Computed values

Formula & Space group & expt. & Method & Average volume per atom [Å³/atom] \\
\hline
CoMoO3(SeO3)·H2O & P-1 & volume = 11.26 Å³/atom (293 K, diffraction) & r2SCAN+U & 11.3 \\
monoclinic Gd$_3$Ni$_2$TaO$_9$ & P2$_1$/c, monoclinic & - & r2SCAN+U & 11.8 \\
orthorhombic RaSiO$_3$ & P2$_1$2$_1$2$_1$, orthorhombic & - & DFT-r2SCAN & 17.1 \\
rhombohedral TlBi$_3$Te$_2$I$_6$ & R$\bar{3}$m, rhombohedral & - & r2SCAN+rVV10 & 42.7 \\